Computed values

* Ca1 O3 Zr1, (010)-oriented film, ~10 Å thick, indexed on the ordered crystal's axes, outermost Ca replaced by Zn: HISS calculated direct band gap 4.609 eV
* ordered In0.75Ga0.25Se (Cm): TASK calculated direct band gap 1.584 eV
* F6 Pd1 Tl2(110) slab (Fm-3m), 6.0 Å thick film: HSE03 calculated direct band gap 3.663 eV
* Ga1 Se2 (P-1), 2D slab, 4 layers thick: HISS calculated direct band gap 1.737 eV, directional harmonic mean hole mass ⟨1/m_h*⟩⁻¹ 1.897 m₀
* Cu2 Te3 Ti1 (P2_1/m), 2D slab, 2 layers thick: HSE12s (remark: doubtful) calculated direct band gap 0.460 eV
* As1 Ba2 Bi1 Hg1(100) slab (Cmc2_1), 4.8 Å thick film: HSE12 calculated direct band gap 1.264 eV
* ordered Ga0.4Al0.6As(010) slab (Cm), 8.0 Å thick film: HSE03 calculated direct band gap 1.906 eV
* LaInOSe2 (Aem2), (110) surface, 5.3 Å film: HISS calculated direct band gap 3.261 eV
* Ga1 In1 Se3 (Cmc2_1), 2D slab, 2 layers thick: HSE06+D3(BJ) calculated direct band gap 2.067 eV, directional harmonic mean hole mass ⟨1/m_h*⟩⁻¹ 0.583 m₀
* Ca2 Mg1 O3(100) slab (Immm), 9.7 Å thick film: r²SCAN calculated direct band gap 2.476 eV
* C1 S1 Sc1 Y1 (P6_3mc): HSE06 calculated direct band gap 1.187 eV
* Cd4 S4 Se1 Zn1(010) slab (Imm2), 8.1 Å thick film: HSE06 calculated direct band gap 2.466 eV
* Bi3 In1 Te6(110) slab (Cmc2_1), 9.6 Å thick film: LDA calculated direct band gap 0.895 eV
* ordered CdS0.75Te0.25 (R3m): HSE06 calculated direct band gap 0.667 eV
* Pb3 S5 Sn2(010) slab (C2/m), 8.2 Å thick film: PBEsol calculated direct band gap 0.911 eV
* As2 K2 Pb1 Sn1(11-20) slab (P3m1), 4.2 Å thick film: r²SCAN calculated direct band gap 1.260 eV
* Ca2 Hf3 O8(100) slab (C2/m), 15.7 Å thick film: PBEsol (remark: doubtful: two programs disagree under PBEsol) calculated direct band gap 3.521 eV
* B-Ta2O5(001) slab, 13.4 Å thick film: HSE06 calculated direct band gap 4.171 eV; vs observed: bulk Ta2O5 (Amm2): band gap 4.0 eV (powder, diffuse reflectance)
* Ba1 F12 V2 (P1), 2D slab, 1L: r²SCAN+rVV10 calculated direct band gap 3.506 eV
* 1T-CaI2, 2D slab, 1L: HSE12 calculated direct band gap 5.941 eV
* Ag1 Cl3 Mg1(010) slab (P2_1/m), 13.0 Å thick film: HSE06 calculated direct band gap 4.378 eV
* Ba1 Si1 Zn1(11-20) slab (P6_3/mmc), 8.6 Å thick film: BEEF-vdW (remark: doubtful: the gap is so narrow that the bands may be crossed or inverted) calculated direct band gap 0.085 eV
* Ag1 P2 Sc1 Se6 (P-31c), 2D slab, 4 layers thick: HISS (remark: doubtful: the cell may not be fully relaxed) calculated direct band gap 3.022 eV
* Cd1 Cs2 Ge1 Te4 (I-42m): TM calculated direct band gap 1.344 eV
* Pb1 Te2 Zn1 (R3m): N12 calculated direct band gap 0.924 eV
* As2 In1 K2 Li1(110) slab (Cmce), 4.9 Å thick film: HSE12s calculated direct band gap 1.261 eV
* Cs1 Cu5 Se3(100) slab (Pmma), 19.8 Å thick film: HSE06 calculated direct band gap 0.803 eV; vs observed: bulk Cs1 Cu5 Se3 (Pmma): band gap 1.4 eV (optical absorption)
* P1 Sb2 Y3(100) slab (I4/mmm), 4.2 Å thick film: HSE06 calculated direct band gap 1.557 eV
* Ir1 Mg1 Ru1 Ta1 (F-43m): HSE06 calculated direct band gap 0.469 eV
* YAgSSe (P21): N12-SX calculated direct band gap 1.946 eV, directional harmonic mean hole mass ⟨1/m_h*⟩⁻¹ 0.524 m₀
* K1 O1(110) slab (Cmce), 4.8 Å thick film: LDA calculated direct band gap 1.126 eV
* ordered Sn0.75Ge0.25O2 (Immm): HSEsol calculated direct band gap 2.837 eV